Simulation summary

crystal  space group  case  theory  remark  result  experiment
KLuMn2F8  I422  -  PBE+U  -  largest local magnetic moment (spin contribution) 4.670 Bohr magnetons  -
Ge2InSbTe5  Cm  (100) in-plane biaxial strain of +1.5%  SevenNet-0 (machine-learned potential)  -  cell volume per atom 33.1 Å³ per atom  -
Ti2HfCN2  P3m1  -  DFT-PBEsol  without LO-TO splitting  highest-frequency Γ mode without LO–TO splitting 648 cm⁻¹  -
Ge3Si3N8  C2  uniaxial ε_[100] = +3.6%, ε_⊥ = 0  DFT-PBE  -  average nearest-neighbor distance ⟨d_NN⟩ 1.789 Å; d_min(Ge–first shell) 1.860 Å; maximum first-shell bond length around germanium 1.902 Å  -
Be2YNbSi2  P-3m1  -2% biaxial strain in the (0001) plane  DFT-r2SCAN  -  calculated E_gap 0.00 eV  -
wurtzite InP  P63mc  -  GW (G0W0 from LDA)  -  calculated lowest direct bandgap 1.197 eV  InP (P63mc): band gap 1.42 eV (nanostructure, 300 K, photoluminescence)
CrGeTe3 (chromium germanium tritelluride)  -  atomically thin sheet, at the lattice parameters of CrSiTe3  HSE03  -  calculated E_gap 0.72 eV  -
AlB3P4  P-43m  +0.5% uniaxial deformation along [111]  DFT-PBE  -  cell volume per atom 14.0 Å³ per atom  -
GaAlSb2  P3m1  -0.75% uniaxial deformation along [11-20]  DFT-PBEsol  doubtful: the gap is so narrow that the bands may be inverted  direction-averaged hole mass m_h (harmonic mean) 0.082 mₑ  -
SrTiO3 (strontium titanium trioxide)  Pm-3m  at the lattice parameters of SrNbO3  rSCAN  -  calculated E_gap 2.03 eV  unstrained SrTiO3 (Pm-3m): band gap 3.22 eV
KLaRu2O6  Amm2  -  DFT-PBEsol  -  length of lattice vector a 7.354 Å; unit cell dimension b 3.217 Å; lattice parameter c 10.14 Å; density 6.589 g/cm3; average nearest-neighbor distance ⟨d_NN⟩ 2.075 Å; d_min(Ru–first shell) 1.846 Å  -
Ga2BAs3  P3m1  -  MACE-MPA-0 (machine-learned potential)  without LO-TO splitting  highest-frequency Γ mode without LO–TO splitting 420 cm⁻¹  -
ZrTi2N3  P-3m1  at 7.5 gigapascals  DFT-PBEsol  without LO-TO splitting  highest-frequency Γ mode without LO–TO splitting 614 cm⁻¹  -
Mo2S3 (molybdenum(III) sulfide)  P2_1/m  (100) in-plane biaxial strain of +2.4%  PET-OMat-S (machine-learned potential)  -  E_strain 9.232 meV atom⁻¹; average in-plane stress (tensile positive) 3.528 GPa  -
Cs2Te (dicesium telluride)  P6_3/mmc  -  HSE06@PBE  -  calculated lowest direct bandgap 2.395 eV  Cs2Te (Pnma): band gap 3.3 eV
NaSn2  I4/mmm  -  PW91  without LO-TO splitting  highest-frequency Γ mode without LO–TO splitting 170 cm⁻¹  -